First-principles data

Within GW (G0W0 from PBE), Al3GaN4 [Pm-3m] (at 8 GPa) is found to have a theoretical smallest valence-to-conduction band gap at the same k-point of 3.787 eV. Measurements on Al0.75Ga0.25N (alloy, wurtzite, P63mc) find a band gap of 5.25 eV (film, 300 K, deep-UV photoluminescence). 21R-SiC [R3m, No. 160] was studied in Tersoff (force field), where its volume equals 9.8 Å³ per atom. Experiment gives SiC (P3m1) a volume of 10.33 Å³/atom (diffraction). Within PET-OMAD-S (machine-learned potential), Pt3Sc2Si2 [Pbam, No. 55] (+2.25% biaxial strain in the (010) plane) is found to have an energy relative to the unstrained structure of 15.56 meV/atom and an average of the two in-plane principal stresses (tension taken as positive) of 6.700 GPa. CdSSe4 [Pmn21, No. 31] (-0.8% uniaxial strain along [100]) was studied in HSE06@PBE, where its theoretical energy band gap equals 1.31 eV. CoFeNi [I4mm, No. 107] was studied in GGA-PBE, where its D(E) averaged from about 0.2 eV below to about 0.2 eV above E_F equals 1.131 states/eV per atom, its Fermi-surface average of v_F equals 2.579 10⁵ m/s, its spin polarization P close to the Fermi level equals -70.75 %, its largest on-site spin moment equals 2.630 μ_B, its Drude ħω_p (rms average over x, y and z) equals 6.018 eV and its free-carrier plasma energy in the ab plane equals 6.127 eV. Within B3LYP, c-BP (-1.5% biaxial strain in the (001) plane) is found to have a theoretical energy band gap of 2.50 eV. Experimentally, unstrained BP (F-43m) has a band gap of 2.0 eV (300 K). Within LDA, Ni3Co3Al2 [P-6m2] is found to have an E_f of -0.32 eV/atom. Ga4YCsH4 [P2/m, No. 10] was studied in r²SCAN (remark: doubtful: it includes the strain energy of another functional's geometry), where its E_f equals -0.28 eV/atom. Pt2HgTe3 [P-3m1] (-2% biaxial strain in the (0001) plane) was studied in r²SCAN, where its cell length a equals 7.798 Å, its cell parameter along the c axis equals 5.686 Å, its density ρ equals 10.80 g/cm3, its mean nearest-neighbour (NN) spacing equals 2.671 Å, its minimum distance from Pt to its nearest neighbors equals 2.621 Å and its largest Pt–ligand distance in the first coordination shell equals 2.879 Å. Within GGA-PBE, Fe2CoPdNi4 [C2/m] (+0.75% uniaxial strain along [010]) is found to have a largest Pd–ligand distance in the first coordination shell of 2.573 Å and a mean lateral strain ε_lat of -0.277 %. Ge2Si5C5 [Cm, No. 8] (+2.25% shear strain between [010] and [100]) was studied in GFN1-xTB (tight binding), where its D(E) averaged from about 0.4 eV below to about 0.4 eV above E_F equals 0.169 states/eV per atom. Within r²SCAN, wurtzite AlN [P63mc] (remark: without LO-TO splitting) is found to have a highest-frequency Γ mode without LO–TO splitting of 743 cm^-1. In experiments on AlN (F-43m), the highest zone-centre phonon is 646 cm⁻¹ (film, infrared spectroscopic ellipsometry). Within EAM (force field), TaCo3 [R-3m] is found to have a volume of 12.3 Å³ per atom. In the lab, it shows a volume of 12.21 Å³/atom (diffraction). NbTiO4 [I-4m2, No. 119] was studied in GGA-PBE, where its net magnetic moment μ equals 0.11 μB per atom. Within rev-vdW-DF2, NaPO3 [R3m] is found to have a theoretical energy band gap of 2.73 eV. Within Stillinger-Weber (force field), Zn8S2Se3Te3 [Pm, No. 6] (-4.5% biaxial strain in the (001) plane) is found to have an energy relative to the unstrained structure of 59.73 meV/atom and an average of the two in-plane principal stresses (tension taken as positive) of -9.172 GPa. Within optB88-vdW, WMoS2Te2 [P-6m2, No. 187] (+1.5% biaxial strain in the (0001) plane) is found to have an energy relative to the unstrained structure of 6.419 meV/atom and an average of the two in-plane principal stresses (tension taken as positive) of 2.976 GPa. Sn2CuPt [P-3m1, No. 164] (-1.6% biaxial strain in the (0001) plane) was studied in GGA-PBE, where its D(E) averaged from about 0.2 eV below to about 0.2 eV above E_F equals 0.333 states/eV per atom and its Fermi-surface average of v_F equals 9.701 10⁵ m/s. L12 MgAg3 [Pm-3m] was studied in MACE-MPA-0 (machine-learned potential), where its volume equals 18.1 Å³ per atom. As measured, it has a volume of 17.34 Å³/atom (diffraction). inverse perovskite BaLiF3 was studied in GGA-PBE, where its E_f equals -3.51 eV/atom. zincblende BiGa was studied in GGA-PBEsol (remark: doubtful), where its D(E) averaged from about 0.2 eV below to about 0.2 eV above E_F equals 0.113 states/eV per atom. Within SevenNet-0 (machine-learned potential), Ru2SrCaO6 [Imm2, No. 44] (remark: without LO-TO splitting) is found to have a highest-frequency Γ mode without LO–TO splitting of 537 cm^-1. AgCo [P-6m2, No. 187] (-1.2% uniaxial strain along [1-100]) was studied in WC, where its net magnetic moment μ equals 0.88 μB per atom. ReSnS4 [P2/m, No. 10] was studied in r²SCAN+rVV10, where its average distance from the Re site to its 6 nearest neighbors equals 2.398 Å. Al9ZnMnMo [P-6m2, No. 187] was studied in SevenNet-0 (machine-learned potential), where its E_f equals -0.16 eV/atom. gray Se was studied in GGA-PBE (remark: doubtful), where its cell length a equals 4.485 Å. Experiment gives it a = 4.366, c = 4.954 Å (gray hexagonal). Within GGA-PBE, galena (PbS) [Fm-3m] (+2.25% biaxial strain in the (001) plane) (remark: without LO-TO splitting) is found to have a highest-frequency Γ mode without LO–TO splitting of 40 cm^-1. Experiment gives unstrained PbS (Fm-3m) a highest zone-centre phonon of 65 cm⁻¹ (at 300 K). Within GW (G0W0 from LDA), 2H-SnS2 [P-3m1] (+1.6% biaxial strain in the (0001) plane) is found to have a theoretical energy band gap of 1.80 eV. In experiments on SnS2 (P-3m1), the band gap is 2.1 eV (n-type). Within rev-vdW-DF2, AlAsNP [P3m1, No. 156] is found to have a theoretical smallest valence-to-conduction band gap at the same k-point of 0.880 eV. Within GGA-PBE, B27 TiSi (+2.4% uniaxial strain along [001]) is found to have a D(E) averaged from about 0.2 eV below to about 0.2 eV above E_F of 0.325 states/eV per atom. Within GGA-PBE, LiCaSi [P4/nmm, No. 129] is found to have a D(E) averaged from about 0.2 eV below to about 0.2 eV above E_F of 0.492 states/eV per atom. Within GGA-PBEsol, B32 GaLi (remark: doubtful) is found to have a volume of 14.6 Å³ per atom. When it is measured, the volume is 14.54 Å³/atom (diffraction).